{"formula": "Sr3InSbO7", "sg": "I4mm", "xc": "DFT-HSE06", "magnetic moment per atom [μB/atom]": 0.00}
{"formula": "Ba3NbAs3O", "sg": "Pnma", "xc": "DD-r2SCANH with spin-orbit coupling", "calculated band gap Eg [eV]": 1.90}
{"formula": "ScFeCo2", "sg": "R-3m", "xc": "DFT-r2SCAN", "ρ_calc [g/cm3]": 6.69, "ΔE vs. competing phases [meV/atom]": 41, "cohesion energy [eV/atom]": 4.75}
{"formula": "HfPd6Sn", "sg": "Fm-3m", "xc": "DFT-r2SCAN", "bulk resistivity at room temperature [μΩ cm]": 23.7}
{"formula": "Pr4BiTe3", "sg": "I4/mmm", "xc": "r2SCAN+rVV10", "remark": "4f moments left out", "magnetic moment per atom [μB/atom]": 0.00}
{"formula": "m-zirconia", "xc": "DFT-r2SCAN", "calculated lowest direct bandgap [eV]": 4.20, "expt.": "smallest direct gap = 5.3 eV (monoclinic, electron energy loss spectroscopy)"}
{"formula": "ScPtZn", "sg": "Cmcm", "xc": "DFT-r2SCAN", "magnetic moment per atom [μB/atom]": 0.00}
{"formula": "Sb4Se3", "sg": "Pnma", "xc": "r2SCAN+D4", "atomic volume [Å³/atom]": 33.6}
{"formula": "LuMoSi", "sg": "Pnma", "xc": "r2SCAN, for the best-conducting or the mean polarisation", "remark": "above a zero of ε1 at 0.60 eV that is too damped to count", "first plasmon energy Ep (best-conducting or mean polarisation) [eV]": 18.00}
{"formula": "silver tellurite", "sg": "P21/c", "xc": "G₀W₀@r2SCAN", "calculated smallest vertical QP gap minus fundamental QP gap (G₀W₀ without e–h interaction) [eV]": 0.21}
{"formula": "KAu3Sn3", "sg": "Pmmn", "xc": "DFT-r2SCAN", "intermediate-to-maximum principal plasma frequency ratio": 0.89, "planar-surface αs [%]": 35, "visible light transmittance of a film 10 nm thick [%]": 21, "plasmonic figure of merit −ε′/ε″ at 633 nm": 0.44, "R at 633 nm [%]": 65, "polarization-dependent reflectance difference (633 nm) [points]": 12}
{"formula": "tetragonal copper(I) sulfide", "xc": "r2SCAN, on the structure from B3LYP", "optical relative permittivity at the r²SCAN level": 11.36}